Computed values

The (001) surface of rock-salt TiN in Fm-3m (8.5 Å film) was studied in PBEsol (remark: doubtful: it includes the strain energy of another functional's geometry), where its surface energy σ equals 1.6 J/m2.

Within r²SCAN+D3(BJ), a nanosheet of BiSbSe<sub>2</sub>Te in R3m, no. 160 (1L nanosheet) is found to have a cleaving energy of 0.3 J/m2.

BaSrTiNbO<sub>6</sub> in F-43m, no. 216 was studied in PBE, where its formation energy per atom equals -3.0 eV/atom.

ZnGePAs in R3m, no. 160 was studied in PET-MAD-S 1.6 (machine-learned potential), where its K<sub>0</sub> equals 65 GPa.

Within MACE-MPA-0 (machine-learned potential), Ru<sub>3</sub>Ni(110) surface in Cmc2<sub>1</sub>, no. 36 (13.5 Å slab) is found to have a surface energy σ of 2.9 J/m2.

Within r2SCAN, IrPtGe<sub>2</sub> in Pmn2<sub>1</sub>, no. 31 is found to have a DOS within ~0.2 eV of E<sub>F</sub> of 0.131 states/eV per atom.

Within PBEsol, a neutral O<sub>i</sub> center in hafnium(IV) silicate (HfSiO<sub>4</sub>) in Cmmm, no. 65 (pure-element reservoirs, 24-atom supercell) is found to have an E<sub>f</sub> of 2.5 eV.

Within PW91, RuRhAl<sub>2</sub>(110) surface in P4/mmm, no. 123 (10.5 Å slab) is found to have a work function φ of 4.8 eV.

The (010) surface of CoNiGeSi in Pmc21 (11.6 Å film) was studied in PBE, where its work function φ equals 4.0 eV.

Li<sub>2</sub>ScAg<sub>2</sub> in C2/m, no. 12 was studied in PBEsol, where its cell parameter a equals 9.035 Å, its b-axis lattice constant equals 4.088 Å, its cell length c equals 6.294 Å, its D<sub>calc</sub> equals 5.459 g cm⁻³, its average distance from each atom to its closest neighbor equals 2.704 Å and its angle β between the conventional lattice vectors a and c equals 134.1 degrees.

Within r2SCAN, a neutral C<sub>Si</sub> center (site 3 of 9) in Si<sub>3</sub>C in P3m1, no. 156 (36-atom supercell) is found to have a mean outward displacement of first-shell atoms from the defect site of -0.334 Å and a largest displacement magnitude among host-lattice atoms of 0.425 Å.

Within PET-OMAD-S (machine-learned potential), Pb<sub>3</sub>S<sub>2</sub>Se(110) surface in I4/mmm, no. 139 (9.0 Å slab) is found to have a surface energy σ of 0.3 J/m2.

Within PBE, B1 titanium(IV) carbide is found to have a DOS within ~0.2 eV of E<sub>F</sub> of 0.150 states/eV per atom and a Fermi-surface average of v<sub>F</sub> of 5.678 10⁵ m/s.

Within PBE+D3(BJ), a nanosheet of HfZrSnSe<sub>6</sub> in P312, no. 149 (2L) is found to have a calculated energy band gap of 0.0 eV.

A N<sub>O</sub> center (site 2 of 2) in ScCu<sub>2</sub>InO<sub>4</sub> in P-3m1, no. 164 (doped with 25% nitrogen) was studied in PBEsol+U (remark: doubtful), where its net magnetic moment of the simulation cell (spin only) equals 1 μ_B and its maximum local spin moment equals 0.572 μ_B.

Li4CaB2O6 in Pnnm was studied in PBE, where its cell parameter a equals 8.130 Å, its b-axis lattice constant equals 9.318 Å, its cell length c equals 3.505 Å, its D<sub>calc</sub> equals 2.319 g cm⁻³, its average distance from each atom to its closest neighbor equals 1.643 Å and its mean Ca–neighbor distance (6 nearest neighbors) equals 2.377 Å. Experiment gives it a = 8.095 Å (powder, diffraction, on the paper's own axes).

Within r²SCAN+D3(BJ), a neutral Te<sub>Mo</sub> center in WMoS<sub>3</sub>Te in P3m1, no. 156 (24-atom supercell) is found to have a mean outward displacement of first-shell atoms from the defect site of 0.215 Å and a largest displacement magnitude among host-lattice atoms of 0.285 Å.

AgCu<sub>5</sub>Sn<sub>2</sub> in Amm2, no. 38 was studied in LDA, where its DOS within ~0.4 eV of E<sub>F</sub> equals 0.255 states/eV per atom.

Within LDA, ordered Si<sub>0.75</sub>Ge<sub>0.25</sub> in P-4m2, no. 115 is found to have an average volume per atom of 20 Å³/atom.

Within PET-OMat-S (machine-learned potential), Ni2Al5 in C2/m is found to have a G<sub>Hill</sub> of 41.62 GPa, a Hill Young's modulus E<sub>H</sub> of 110.7 GPa, a Poisson's ratio (Hill) of 0.330, a longitudinal wave velocity of the polycrystalline aggregate of 6.185 km/s, an isotropic aggregate V<sub>S</sub> of 3.119 km/s and a Debye temperature (elastic) of 432.1 K.

Within PBE+D3(BJ), ordered Ga<sub>0.2</sub>Al<sub>0.8</sub>P(11-20) surface in R3m, no. 160 (7.8 Å slab) (remark: doubtful: it includes the strain energy of another functional's geometry) is found to have a surface energy σ of 1.1 J/m2.

Within revTPSS, a Sb<sub>Si</sub> center in orthorhombic platinum monosilicide in Pnma, no. 62 (doped with 25% antimony) is found to have a DOS within ~0.4 eV of E<sub>F</sub> of 0.301 states/eV per atom.

Within HSE06@PBE, a nanosheet of WSSe in P-3m1, no. 164 (1L nanosheet) is found to have a calculated energy band gap of 2.4 eV. When WSSe (P3m1) is measured, the optical gap is 1.89 eV (film, 1 layer, 4 K, reflectance contrast and photoluminescence).

zinc-blende gallium mononitride(110) surface in F-43m, no. 216 (9.7 Å slab) was studied in LDA, where its EA equals 4.5 eV. Measurements on GaN (wurtzite, P63mc) find an electron affinity of 4.1 eV (298 K).